How well do first-principles methods describe Y2GeI2 (R-3m)?

Lattice constant c: calculated: PBE+D3(BJ) 31.32 Å | measured: 31.48 Å (3-layer polytype)
Lattice constant a: calculated: PBE+D3(BJ) 4.187 Å | measured: 4.213 Å (3-layer polytype)